formula  symmetry  system  experiment  theory  remark  result
CdLi2Se3SiTe  Cm  -  -  PBEsol  -  hole effective mass m_h* harmonically averaged over directions 0.906 m0; shear modulus (VRH average) 13.68 GPa; Young's modulus E in the Hill approximation 36.35 GPa; Poisson's ratio (Hill) 0.329; longitudinal sound speed in the polycrystalline material 3.516 km/s
HNbS2  R3m  -  -  rev-vdW-DF2  -  average volume per atom 15.0 Å³/atom
CdMg2O5Zn2  R3m  -  -  r²SCAN  -  average volume per atom 12.6 Å³/atom
WC-type niobium nitride  -  -1% axial strain in the [11-20] direction  unstrained NbN (P-6m2): volume = 10.44 Å³/atom (diffraction)  PBEsol  -  average volume per atom 10.6 Å³/atom
PS3Sn  R-3  -3% axial strain in the [11-20] direction  -  GW (G0W0@PBE)  doubtful: the cells may differ in a second way, such as a distortion that only some of them made, so their differences needn't come from the stated change  calculated smallest valence-to-conduction band gap at the same k-point 2.381 eV
η-AuSn4  Ccce  -1.5% axial strain in the [100] direction  -  LDA  -  calculated band gap E_g 0.00 eV
AlCuGa2La  I-4m2  -  -  PET-OMat-S (machine-learned potential)  -  C44 52.18 GPa; Poisson's ratio (Hill) 0.248; longitudinal sound speed in the polycrystalline material 4.756 km/s; v_t (polycrystal) 2.752 km/s; Debye temperature derived from elastic moduli 338.3 K
Mn2VZn  P4/mmm  -  -  r2SCAN+rVV10  doubtful  density of states N(E) averaged over approximately E_F ± 0.4 eV 0.460 states/eV per atom; spin polarization P close to the Fermi level -0.43 %; maximum local spin moment 3.485 Bohr magnetons
LaMn2SbAs  Cmcm  -  -  PET-OMat-S (machine-learned potential)  doubtful: it relaxed to a cell whose proportions differ from the given one's by over 8%  lowest zone-centre optic mode frequency (negative when imaginary) 74.23 cm⁻¹
As2LaLi3  P-3m1  -  -  LAK  -  average volume per atom 19.8 Å³/atom
Be4Hg2S3Se3  P3m1  -  -  PBEsol+D3(BJ)  -  calculated band gap E_g 0.98 eV
HgMg3Se2Te2  R3m  -  -  PBEsol  without LO-TO splitting  highest optical phonon frequency at Γ 300 cm⁻¹
Ag2GeSiSr  I4mm  -  -  HISS  -  density of states N(E) averaged over approximately E_F ± 0.2 eV 0.257 states/eV per atom
Ir3Re  P63/mmc  -  -  r²SCAN  doubtful  density of states N(E) averaged over approximately E_F ± 0.2 eV 0.760 states/eV per atom
C2CaIr2  Fddd  -  -  r²SCAN  -  theoretical density 10.65 g cm⁻³; mean nearest-neighbor separation 2.158 Å; a 6.372 Å; lattice parameter b 9.298 Å; c lattice constant 9.441 Å; mean Ir-site bond distance (CN = 4) 2.083 Å
AgCoSn4  P4/mmm  at the lattice parameters of CoCuSn4  -  HSE03  -  calculated band gap E_g 0.00 eV
Zr2N2Se  P-3m1  -  -  HSE06  -  calculated band gap E_g 1.16 eV
As2MgO6  P-31m  -2.4% axial strain in the [11-20] direction  -  SevenNet-l3i5 (machine-learned potential)  -  lowest zone-centre optic mode frequency (negative when imaginary) 169.4 cm⁻¹
Ga2Ge2Sr  P-3m1  -  -  HSE06  -  formation energy -0.36 eV atom⁻¹
CrHfN3W  P3m1  -  -  optB88-vdW  -  formation energy -0.85 eV atom⁻¹
AlCHfTa  P-6m2  at the lattice parameters of TiTaAlC  -  PBEsol  -  density of states N(E) averaged over approximately E_F ± 0.2 eV 0.304 states/eV per atom
GaAl2NP2  P3m1  +1% biaxial strain in the (0001) plane  -  HSE06  -  a 3.636 Å; theoretical density 3.225 g cm⁻³; mean nearest-neighbor separation 2.159 Å; minimum distance from Ga to its nearest neighbors 1.967 Å; distance from Ga to its farthest first-shell neighbor 1.967 Å
AgCs2F3  Immm  -  -  DD-r2SCANH  -  calculated band gap E_g 6.50 eV
BeCd2Te3  Cmc21  -  -  r²SCAN  -  average volume per atom 30.4 Å³/atom
Ba2BiCs2Sb  P-4m2  -  -  r²SCAN  without LO-TO splitting  highest optical phonon frequency at Γ 102 cm⁻¹
C2Nb3Si2V  P3m1  at the lattice parameters of Nb3VGa2C2  -  PBEsol  -  density of states N(E) averaged over approximately E_F ± 0.2 eV 0.563 states/eV per atom
AuCu2Mg3  P-3m1  -  -  PBEsol  -  intrinsic resistivity at 300 K 5.7 μΩ cm
Ba2CaSrTe4  Cmmm  -  -  PBEsol+D3(BJ)-ATM  doubtful  average electron effective mass 0.33 m0
CuO3Ta  R-3c  -  -  N12  -  average electron effective mass 0.60 m0
Cd3Te5Zn2  I-4m2  -  -  TASK  -  average electron effective mass 0.14 m0
Zr2InN  R3m  -  -  MS-B86bl  -  formation energy -1.07 eV atom⁻¹
Ag2BeGeS4  I-4  -  -  LDA  doubtful  hole effective mass m_h* harmonically averaged over directions 0.522 m0